First-principles data

LDA gives YSiGeNbS8 (space group I-4m2) ((001) plane strained biaxially by -2%) a unit-cell edge length a of 8.088 Å, a lattice constant c of 7.486 Å, a density of 3.655 g cm⁻³, an average nearest-neighbor distance of 2.226 Å, a minimum first-shell distance around Nb of 2.496 Å and a longest Nb–neighbour distance in the first coordination sphere of 2.606 Å.

PBE+D3(BJ) gives Ag3CuIn8 (space group C222) a heat of formation of -0.03 eV atom⁻¹.

PBE predicts that ZrNiSi2 (space group Pmn2_1) ((010) plane strained biaxially by -1.5%) has a volume per atom of 14.3 Å3/atom.

SevenNet-l3i5 (machine-learned potential) predicts that Ru4GeC3 (space group R3m) has a heat of formation of 0.35 eV atom⁻¹.

PBEsol gives WMoSi4 (space group C2/m) (-1.5% uniaxial strain along [001]) a density of states N(E) averaged over approximately E_F ± 0.2 eV of 0.091 states/eV per atom, a ΔE vs. the undeformed cell of 3.677 meV atom⁻¹ and a uniaxial tensile stress (negative in compression) of -5.917 GPa.

PBE gives Pb3HfZr2O9 (space group Cmmm) a volume per atom of 14.6 Å3/atom.

HSE06@PBE gives β-germanium(IV) nitride (space group P6_3/m) (uniaxial [0001] strain of +1.6%, laterally clamped) a computed minimum direct band gap of 3.110 eV.

PBE+D3 predicts that beta-trisilicon tetranitride (space group P6_3/m) (P = 4 GPa, starting from P63) has a volume per atom of 10.5 Å3/atom. In the lab, Si3N4 (P63/m) at ambient pressure shows a volume of 10.40 Å³/atom (295 K, diffraction).

PBE gives In3GaNAs3 (space group Pm) a volume per atom of 24.2 Å3/atom.

PBE+D3 gives ordered Ga0.5Al0.5P0.875As0.125 (space group P3m1) an orientationally averaged effective hole mass (harmonic average) of 0.286 m0.

PBEsol predicts that BaAg2SnS4 (space group I222) has a volume per atom of 24.2 Å3/atom. Experimentally, it has a volume of 24.78 Å³/atom (diffraction).

WC predicts that RuCo2Ni (space group P4/mmm) (remark: not the ground state) has a net magnetic moment μ of 0.77 μB/atom.

LDA predicts that InGa2Al3P6 (space group Pm) (remark: doubtful: it includes the strain energy of another functional's geometry) has a heat of formation of -0.46 eV atom⁻¹.

PBEsol predicts that hexagonal close-packed elemental silver has a unit-cell edge length a of 2.871 Å, a lattice constant c of 4.679 Å, a density of 10.73 g cm⁻³, an average nearest-neighbor distance of 2.867 Å, a minimum first-shell distance around Ag of 2.867 Å and a longest Ag–neighbour distance in the first coordination sphere of 2.871 Å. Measurements on it find a = 2.93, c = 4.79 Å (diffraction). Measurements on Ag (Fm-3m) find a density of 10.5 g/cm³ (bulk).

GLLB-SC gives arsenopyrite-type RuSbS (-0.75% strain applied along the [010] axis) an effective mass of electrons of 1.64 m0.

LDA gives aluminium tantalate (AlTaO4) (space group P-4m2) a volume per atom of 9.5 Å3/atom. Experimentally, AlTaO4 (C2/m) has a volume of 11.73 Å³/atom (diffraction).

HSE06 predicts that MnSnSe3 (space group R3) has a largest atomic spin magnetic moment of 4.388 μB.

r²SCAN predicts that Pb4SiC3 (space group P3m1) (remark: doubtful: it includes the strain energy of another functional's geometry) has a heat of formation of 1.20 eV atom⁻¹.

rev-vdW-DF2 predicts that ZrHfCN (space group Cm) has a density of states N(E) averaged over approximately E_F ± 0.2 eV of 0.242 states/eV per atom.

HSE06@PBE gives PbSiPSb (space group R3m) a computed bandgap of 0.93 eV.

MACE-MPA-0 (machine-learned potential) predicts that KLaRu2O6 (space group Amm2) ((001) plane strained biaxially by +1.2%) has a volume per atom of 12.8 Å3/atom.

LDA predicts that cadmium(II) oxide (CdO) (space group Fm-3m) has a speed of sound (longitudinal, polycrystalline) of 5.257 km/s, a v_t (polycrystal) of 2.494 km/s and a Θ_D (elastic) of 358.9 K. Experimentally, it has a Debye temperature of 450 K.

LDA gives a sheet of PtSSe (+2% biaxial strain in its plane) a computed bandgap of 1.30 eV.

LDA predicts that Cs2LiInI6 (space group P4/mmm) has a computed bandgap of 0.00 eV.

MACE-MPA-0 (machine-learned potential) predicts that Hf4Zr2NbN7 (space group C2/m) (remark: without LO-TO splitting) has a highest phonon wavenumber at q = 0 (without LO–TO splitting) of 508 cm-1.

PBEsol predicts that Ba3ZrTi2O9 (space group P4/mmm) ((001) plane strained biaxially by +1%) has a unit-cell edge length a of 4.104 Å, a lattice constant c of 12.03 Å, a density of 6.090 g cm⁻³, an average nearest-neighbor distance of 2.170 Å, a minimum first-shell distance around O of 1.934 Å and a longest O–neighbour distance in the first coordination sphere of 2.120 Å.

PBE0@PBE predicts that In2AlP3 (space group I-4m2) has a computed bandgap of 2.57 eV.

PBE gives Sn5GeSi4 (space group R3m) (-2% biaxial strain in the (11-20) plane) a density of states N(E) averaged over approximately E_F ± 0.2 eV of 0.155 states/eV per atom.

r²SCAN predicts that ordered In0.25Ga0.75P0.75As0.25 (space group Amm2) has a heat of formation of -0.46 eV atom⁻¹.

GW (G0W0@PBE) gives hafnium dioxide (HfO2) (space group I4_1/amd) (using the TiO2 cell parameters) a computed minimum direct band gap of 6.641 eV. When unstrained HfO2 (phase not stated) is measured, the smallest direct gap is 5.9 eV.

PET-OMat-S (machine-learned potential) gives PbSi3Ge4 (space group P3m1) a lowest zone-centre optic mode frequency (negative when imaginary) of 33.47 cm-1.

r²SCAN gives Ni2NH (space group P-4m2) (remark: doubtful) a density of states N(E) averaged over approximately E_F ± 0.2 eV of 0.183 states/eV per atom.